First-principles data

1. Sn2GeSiO8 (space group Cmmm): WC (remark: doubtful: it includes the strain energy of another functional's geometry) formation energy -1.90 eV per atom
2. ScAlN2 (space group P4/mmm): RPBE calculated Eg 0.81 eV
3. GaAl2P3 (space group P3m1), -1.6% biaxial strain in the (0001) plane: DFT-LDA hole effective mass mh* harmonically averaged over directions 0.291 m0, total energy per atom referenced to zero strain 6.456 meV atom⁻¹, half-trace of the in-plane stress tensor (compression negative) -3.314 GPa
4. Re2ZnAl (space group P4/mmm): DFT (PBEsol) crystallographic density Dx 13.54 g/cm^3, mean nearest-neighbor separation 2.648 Å, cell parameter a 2.648 Å, c lattice constant 8.130 Å, average Re-site bond length (12 nearest neighbors) 2.725 Å
5. AlIn2N3 (space group C2/m): rev-vdW-DF2 average In-site bond length (3 nearest neighbors) 2.074 Å
6. boron nitride (space group P-6m2), biaxial ε∥ = +1%, (0001) plane: DFT-LDA softest optical mode frequency at q = 0 (negative if unstable) 44.37 1/cm
7. Cd5HgS3Te3 (space group P3m1): r2SCAN meta-GGA cell volume per atom 30.3 Å³ per atom
8. Li2AgSn (space group Fm-3m): r2SCAN meta-GGA incompressibility 44 GPa
9. Cd2HgS3 (space group Imm2), -2.25% biaxial strain in the (001) plane, other dimensions held: MACE-MPA-0+D3(BJ) (machine-learned potential) (remark: without LO-TO splitting) top zone-centre optical mode 301 1/cm
10. delta-gallium selenide (space group P63mc), biaxial ε∥ = -2.4%, (0001) plane: CHGNet 0.3.0+D3(BJ) (machine-learned potential) cell volume per atom 23.2 Å³ per atom [experiment: unstrained GaSe (P63mc): volume 24.41 Å³/atom (diffraction)]
11. CdSc2S4 (space group Aem2): DFT-LDA crystallographic density Dx 3.203 g/cm^3, mean nearest-neighbor separation 2.406 Å, cell parameter a 7.733 Å, unit cell dimension b 7.998 Å, c lattice constant 11.09 Å
12. Cu2O (space group Pn-3m): DFT (PBEsol) (remark: without LO-TO splitting) top zone-centre optical mode 659 1/cm [experiment: highest zone-centre phonon 605 cm⁻¹ (cuprite, single crystal, infrared reflectance with Kramers-Kronig transformation)]
13. HfTa2Nb2C5 (space group Cm): DFT (PBEsol) minimum distance from Nb to its nearest neighbors 2.221 Å, longest Nb bond length in the first coordination shell 2.259 Å
14. Li2VSe2 (space group I222): r2SCAN meta-GGA electronic density of states near the Fermi level (within about 0.4 eV) 0.206 states/eV per atom, spin polarisation in the vicinity of the Fermi level 75.10 %, maximum site-projected spin moment 2.545 Bohr magnetons
15. Pb3ZrHfSnO9 (space group Pm), -0.5% strain applied along the [100] axis: DFT (PBEsol) (remark: doubtful) electron effective mass m* 0.36 m0
16. CuGaCr4S8 (space group F-43m): DFT (PBE) cell volume per atom 17.7 Å³ per atom
17. AlGa2P3 (space group I-4m2), +3% biaxial strain in (001), no Poisson relaxation: DFT (PBEsol) hole effective mass mh* harmonically averaged over directions 0.241 m0, total energy per atom referenced to zero strain 20.16 meV atom⁻¹, half-trace of the in-plane stress tensor (compression negative) 5.123 GPa
18. In7GaP4As4 (space group Pmm2), biaxial ε∥ = +1.6%, (001) plane: PET-MAD-S 1.6 (machine-learned potential) total energy per atom referenced to zero strain 3.284 meV atom⁻¹, half-trace of the in-plane stress tensor (compression negative) 1.237 GPa
19. KNdV3O8 (space group R-3): PBE+U cell parameter a 6.497 Å, c lattice constant 30.62 Å
20. CuAu-ordered GaAlAs2, +1.5% strain applied along the [100] axis: PBE+D3(BJ) hole effective mass mh* harmonically averaged over directions 0.178 m0
21. BaSnZr2O6 (space group Pmm2), biaxial ε∥ = -3.6%, (010) plane: DFT-LDA electron effective mass m* 0.83 m0
22. Na2HCl (space group R-3m), biaxial ε∥ = -1%, (10-10) plane: DFT (PBE) total energy per atom referenced to zero strain 0.562 meV atom⁻¹, half-trace of the in-plane stress tensor (compression negative) -0.413 GPa
23. ZrMo3Fe3Sn6 (space group Cmm2): PET-OMat-S (machine-learned potential) G_Hill 67.23 GPa, VRH Young's modulus 169.9 GPa, Poisson's ratio (Hill) 0.263, polycrystalline longitudinal sound velocity 4.893 km s⁻¹, shear sound speed (polycrystalline) 2.773 km s⁻¹, elastic Debye temperature θD 347.8 K
24. HfZr2N3 (space group I4/mmm), -0.8% strain applied along the [001] axis: SevenNet-0 (machine-learned potential) total energy per atom referenced to zero strain 0.939 meV atom⁻¹, uniaxial stress (tension positive) -3.131 GPa